Simulation summary

monoclinic Ti<sub>2</sub>Nb<sub>5</sub> (C2/m) (biaxially strained by +1% in the (001) plane) was studied in PBE, where its volume equals 18.0 Å³/atom.
Within PBEsol, orthorhombic NiAuSn<sub>8</sub> (C222) is found to have a volume of 23.5 Å³/atom.
orthorhombic Ba<sub>2</sub>ZrTiO<sub>6</sub> (Pmm2) (9 GPa) was studied in MACE-MPA-0 (machine-learned potential), where its volume equals 13.7 Å³/atom.
Within vdW-DF-C09, monoclinic BaMnAsCl (Cm) (biaxially strained by +2.4% in the (001) plane) is found to have a volume of 28.4 Å³/atom.
Within rSCAN, tetragonal LiHg<sub>2</sub>Si<sub>2</sub> (P4/mbm) is found to have a volume of 19.7 Å³/atom.
Within r2SCAN+D3(BJ), orthorhombic SnGe<sub>3</sub>O<sub>8</sub> (Cmmm) (uniaxial strain ∥ [001]: -1.5%) is found to have a volume of 9.9 Å³/atom.
cubic HfGe (F-43m) was studied in CHGNet 0.3.0 (machine-learned potential), where its volume equals 28.8 Å³/atom.
Within PBEsol, CsCl-type HgMn (Pm-3m) (+0.5% uniaxial strain along [001]) is found to have a volume of 16.9 Å³/atom. Measurements on unstrained HgMn (Pm-3m) find a volume of 18.21 Å³/atom (diffraction).
Within MACE-MPA-0 (machine-learned potential), stannite Cu2MnSnSe4 (I-42m) is found to have a volume of 24.3 Å³/atom.
tetragonal Y<sub>2</sub>CuO<sub>4</sub> (I4/mmm) (4 GPa) was studied in MACE-MPA-0 (machine-learned potential), where its volume equals 12.4 Å³/atom.
rhombohedral Li<sub>2</sub>GeTeO<sub>6</sub> (R3) (biaxially strained by -1% in the (11-20) plane) was studied in PBE, where its volume equals 9.6 Å³/atom.
zinc-blende GaSb (F-43m) (+3% uniaxial strain along [111]) was studied in LDA, where its volume equals 28.7 Å³/atom.